Crystal; Symmetry; Method; Remark; Result; observed
AlTi2W; #225; r2SCAN meta-GGA; -; "shear modulus G 62.0 GPa; E 165 GPa; Poisson's ratio 0.33; density 8.00 g/cm^3; bulk modulus 166 GPa; universal anisotropy index (5G_V/GR + KV/KR − 6) 0.11"; -
La4RhGa3; Pmm2; r2SCAN meta-GGA; -; "n(Ga 4s) per atom summed over filled states 1.1; DOS-weighted average of E − EF over occupied Ga 4s states -5.99 eV; n(Ga 4p) per atom summed over filled states 2.1; DOS-weighted average of E − EF over occupied Ga 4p states -1.56 eV"; -
Be2Cl8NpTl; #148; r2SCAN+U; -; "n(Cl 3p) per atom summed over filled states 5.4; DOS-weighted average of E − E_VBM over occupied Cl 3p states -2.83 eV"; -
Cr7Se8; #12; r2SCAN meta-GGA; -; density of states at the Fermi level 0.36 per eV per atom; -
Na3PuS4; P2/c; HSE06 hybrid DFT; -; calculated energy gap 0.79 eV; -
Na5O4Tl; #61; r2SCAN+SOC; -; "spin-orbit-induced spin splitting in the valence band 0.00 meV; valence-band linear Rashba/Dresselhaus spin-splitting coefficient 0.00 eV Å; magnitude of the conduction-band spin splitting 0.00 meV; spin-splitting parameter α of the conduction band 0.00 eV Å"; -
Pt3Si4VY2; #115; r2SCAN meta-GGA; -; "shortest Pt–Si bond length 2.42 Å; shortest V–Si bond length 2.49 Å; shortest Y–Si bond length 3.14 Å"; -
C16H10N4O5; C2/c; r2SCAN+rVV10; -; "average C Bader charge 0.40 e; average H Bader charge 0.30 e; average O Bader charge -1.23 e; average N Bader charge -0.83 e"; -
Ag2MgS4Sn; #82; r2SCAN shifted to the HSE06 gap; -; "refractive index in the long-wavelength limit 2.37; high-frequency dielectric constant ε∞ 5.62; real refractive index (589 nm) 2.66; long-wavelength refractive-index anisotropy 0.027; Δn(589 nm) 0.049; direct optical absorption onset E_onset at 1 μm⁻¹ 2.03 eV"; -
GePd2Pt8; #12; r2SCAN meta-GGA; -; "reflectivity at 450 nm 64 %; reflectivity at 550 nm 70 %; reflectivity at 633 nm 71 %; reflectivity at 650 nm 72 %"; -
C10H22Cl6Ga2Se2; P-1; r2SCAN+rVV10; -; volume per atom 12.2 Å^3/atom; volume = 12.73 Å³/atom (120 K, diffraction)
AuGeSm; #186; r2SCAN meta-GGA; -; "n(Sm 5d) per atom summed over filled states 2.1; DOS-weighted average of E − EF over occupied Sm 5d states -3.28 eV; n(Au 5d) per atom summed over filled states 9.5; DOS-weighted average of E − EF over occupied Au 5d states -5.68 eV; n(Ge 4s) per atom summed over filled states 1.4; DOS-weighted average of E − EF over occupied Ge 4s states -9.28 eV"; -
LaMnNi2; R-3m; r2SCAN meta-GGA; metallic, and in good metals electrons carry most of the heat; "B/G 2.51; longitudinal sound velocity 4.24 km s⁻¹; transverse acoustic velocity 2.16 km s⁻¹; average speed of sound 2.42 km s⁻¹; Debye temperature θD 273 K; glass limit of κ_lat 0.68 W/(m·K)"; -
Ba8Bi5Sb; #82; r2SCAN+rVV10; -; elastic constant C16 -0.8 GPa; -
ordered CaIn0.25Ga0.75; #25; r2SCAN meta-GGA; -; "imaginary dielectric function ε2 (interband only) at 0.5 eV 11; imaginary dielectric function ε2 (interband only) at 0.75 eV 12; imaginary dielectric function ε2 (interband only) at 1 eV 12; imaginary dielectric function ε2 (interband only) at 1.25 eV 23; imaginary dielectric function ε2 (interband only) at 1.5 eV 25; imaginary dielectric function ε2 (interband only) at 2 eV 16"; -
Na2Sn4Sr; #15; r2SCAN meta-GGA; -; "reflectivity at 450 nm 55 %; reflectivity at 550 nm 52 %; reflectivity at 633 nm 52 %; reflectivity at 650 nm 52 %"; -